Calculated properties

## β-CdTeO3
vdW-DF-cx results
theoretical least direct gap: 2.64 eV

## B2 YRh (Pm-3m)
revPBE+D3 results
lattice constant a: 3.376 Å
observed: a = 3.41 Å (CsCl type, 298 K)

## SrGa2O4 (No. 14)
r2SCANh results
theoretical band gap: 4.75 eV
observed: SrGa2O4 (phase not stated): optical gap 4.7 eV (optical absorption)

## phenakite (Be2SiO4)
rev-vdW-DF2 results
lattice constant a: 12.534 Å
lattice constant c: 8.292 Å
observed: a = 12.45, c = 8.23 Å (phenakite)

## rock-salt CsH (No. 225)
HSEsol results
volume: 30.8 Å³ per atom
observed: volume 32.40 Å³/atom (diffraction)

## spinel CdCr2S4 (Fd-3m)
r²SCAN results
cohesive energy: 3.85 eV per atom

## rock-salt EuS
optB88-vdW results
bulk modulus: 57 GPa
observed: bulk modulus 61 GPa (high-pressure compression)

## Ba2B6O9(OH)4 (No. 4)
B3LYP results
lattice constant a: 6.961 Å
lattice constant b: 8.787 Å
lattice constant c: 8.620 Å
cell angle β: 100.92 degrees

## half-Heusler TiPtSn
LDA results
volume: 19.0 Å³ per atom
observed: volume 19.48 Å³/atom (diffraction)

## GdPt (No. 62)
vdW-DF2 results
lattice constant a: 7.489 Å
lattice constant b: 4.582 Å
lattice constant c: 5.864 Å
observed: a = 7.164, b = 4.458, c = 5.574 Å (diffraction, on the paper's own axes)

## RbPb2Cl5 (No. 14)
PBE results
formation energy: -1.42 eV per atom

## Ba2GdInSe5 (No. 36)
rev-vdW-DF2 results
volume: 29.9 Å³ per atom
observed: volume 29.57 Å³/atom (153 K, diffraction)

## auricupride (Cu3Au)
RPBE results
longitudinal speed of sound: 3.94 km/s
transverse speed of sound: 1.88 km/s
Debye temperature: 259 K
observed: Debye temperature 285 K (ordered L1_2, calorimetric)

## cotunnite-type SnCl2
optB88-vdW results
volume: 26.4 Å³ per atom
observed: volume 26.49 Å³/atom (diffraction)

## cotunnite-type PbBr2 (No. 62)
PET-MAD (a learned potential that was trained on r2SCAN), at its own relaxed structure and not DFT's results
volume: 31.6 Å³ per atom
observed: volume 30.32 Å³/atom (diffraction)

## Bi6Cu3S10I (No. 62), using the r²SCAN-relaxed structure
PBE0 results
theoretical least direct gap: 2.01 eV

## AlB2-type LuB2 (No. 191)
BEEF-vdW, with its ensemble's spread results
formation energy: -0.67 eV per atom

## NiSO4·H2O (No. 15)
r2SCAN0 results
theoretical least direct gap: 7.62 eV

## Sb2O5 (C2/c)
HSEsol results
formation energy: -1.34 eV per atom
observed: formation enthalpy -230 kcal/mol (298 K)

## CuInTe2 (I-42d)
rVV10 results
isotropic shear modulus: 17.8 GPa
isotropic Young's modulus: 47.0 GPa
isotropic Poisson's ratio: 0.319
elastic constant C11: 57.8 GPa
elastic constant C12: 36.6 GPa
elastic constant C13: 35.7 GPa
observed: Young's modulus 64 GPa (chalcopyrite, ultrasound), Poisson's ratio 0.313

## magnetite (Fe3O4)
B3LYP results
spin moment of Fe: 3.92 μB
observed: ordered moment 3.6 μB (single crystal, for Fe, 298 K, B (octahedral) site, possibly 1.2% Ti, room temperature uncertain)

## Bi2CdS4 (No. 12)
rVV10 results
volume: 25.4 Å³ per atom

## sphalerite-type CdSe
MS2 results
bulk modulus: 51 GPa
observed: CdSe (P63mc): bulk modulus 53 GPa

## Cs2Hg6S7 (No. 102)
B3LYP results
theoretical least direct gap: 1.56 eV
observed: band gap 1.63 eV (single crystal, direct, undoped)

## Ni2ZrSn (No. 225)
PBEsol results
lattice constant a: 6.228 Å
observed: a = 6.276 Å (diffraction)

## D023 HfAl3 (No. 139)
MACE-MPA-0 (a learned potential that was trained on PBE), at its own relaxed structure and not DFT's results
formation energy: -0.39 eV per atom
observed: formation enthalpy -148 kJ/mol (give or take 0.021, at 300 K, by direct drop calorimetry)

## rock-salt NbC
AM05 results
TO phonon at Γ: 545 cm⁻¹
observed: zone-centre TO phonon 17 THz (zone-centre optical mode, TO and LO not distinguished)

## calcite-type FeBO3
HSEsol results
highest phonon at Γ with LO-TO splitting: 1408 cm⁻¹

## rock-salt AgBr (Fm-3m)
HSE06 results
volume: 24.9 Å³ per atom
observed: volume 24.04 Å³/atom (diffraction)

## MgO
PBEsol results
formation energy: -2.77 eV per atom
observed: formation enthalpy -3.118 eV/atom

## matlockite-type PbBrF
BEEF-vdW results
lattice constant a: 4.190 Å
lattice constant c: 8.664 Å
observed: a = 4.19, c = 7.61 Å (E0_1 type)

## La2O2(SO4) (No. 15)
HSE06+D3 results
theoretical least direct gap: 7.08 eV
observed: band gap 5.3 eV (monoclinic)